Simulation summary

At the r2SCAN meta-GGA level, the calcium zinc phosphide Ca2ZnP2 (I4/mmm) shows a volume of 26.0 Å3/atom.
According to GGA-PBEsol, Cs2FH (P4/mmm) has a volume of 27.9 Å3/atom.
According to r2SCAN meta-GGA, hcp elemental potassium (P63/mmc) has a volume of 76.7 Å3/atom. Experiment gives K (Im-3m) a volume of 72.23 Å³/atom (78 K, diffraction).
At the Stillinger-Weber (force field) level, zinc telluride (F-43m) (biaxial ε∥ = +0.8%, (001) plane) shows a volume of 28.6 Å3/atom. When unstrained ZnTe (F-43m) is measured, the volume is 28.22 Å³/atom (diffraction).
According to GGA-PBEsol, wurtzite indium monoantimonide (P63mc) has a volume of 34.6 Å3/atom. Experimentally, InSb (F-43m) has a volume of 33.98 Å³/atom (diffraction).
According to GGA-PBE, ordered Mg0.5Zn0.5Se (R-3m) has a volume of 20.2 Å3/atom.
At the DFT-LDA level, ordered Sc0.75Ga0.25N (R-3m) shows a volume of 10.5 Å3/atom.
According to AM05, Heusler AlNbRu2 has a volume of 14.4 Å3/atom. Measurements on it find a volume of 14.43 Å³/atom (diffraction).
At the GGA-PBEsol level, ClFRb2 (P4/mmm) shows a volume of 29.8 Å3/atom.
At the PET-OMat-S (machine-learned potential) level, hexagonal diamond elemental silicon (P63/mmc) (at a pressure of 2 GPa) shows a volume of 20.0 Å3/atom. Experimentally, Si (Fd-3m) at ambient pressure has a volume of 20.02 Å³/atom (298 K, diffraction).
According to r2SCAN meta-GGA, ordered Sn0.5Si0.5O2 (Cmmm) has a volume of 9.9 Å3/atom.
At the r2SCAN meta-GGA level, alpha-elemental tin (Fd-3m) shows a volume of 35.4 Å3/atom. As measured, it has a volume of 34.19 Å³/atom (diffraction).
According to GGA-PBEsol, CNNb3 (R3m) has a volume of 12.5 Å3/atom.
At the r2SCAN+rVV10 level, B1 lead sulphide shows a volume of 26.1 Å3/atom. Measurements on PbS (Fm-3m) find a volume of 26.15 Å³/atom (diffraction).
According to GGA-PBEsol, cadmium(II) telluride (P63/mmc) has a volume of 27.4 Å3/atom. In the lab, CdTe (F-43m) shows a volume of 34.01 Å³/atom (diffraction).
According to revTPSS, HfPtSi (F-43m) has a volume of 18.3 Å3/atom. In the lab, HfPtSi (Pnma) shows a volume of 15.91 Å³/atom (diffraction).
According to DFT-LDA, AlB2N2P (I-4m2) (biaxial ε∥ = +2.4%, (001) plane) has a volume of 9.4 Å3/atom.
According to GGA-PBEsol, potassium magnesium trichloride (Pm-3m) has a volume of 24.1 Å3/atom.
According to r2SCAN meta-GGA, Pt2Si3 (P-3m1) has a volume of 16.0 Å3/atom.
According to GGA-PBEsol, MAX-phase CGeTi2 (uniaxial strain ε = +0.75% along [0001]) has a volume of 13.0 Å3/atom.
At the PBE+rVV10L level, TaReMoP3 (P-6) shows a volume of 14.7 Å3/atom.
According to GGA-PBEsol, Rb2PtS2 (Immm) has a volume of 25.6 Å3/atom. As measured, it has a volume of 26.33 Å³/atom (diffraction).
According to GGA-PBEsol, the scandium titanium nitride ScTiN2 (P4/mmm) has a volume of 10.2 Å3/atom.
At the GGA-PBEsol level, shandite-type Ni3Sn2S2 (R-3m) (+1.2% uniaxial strain along [0001]) shows a volume of 15.9 Å3/atom. Measurements on unstrained Ni3Sn2S2 (R-3m) find a volume of 16.19 Å³/atom (diffraction).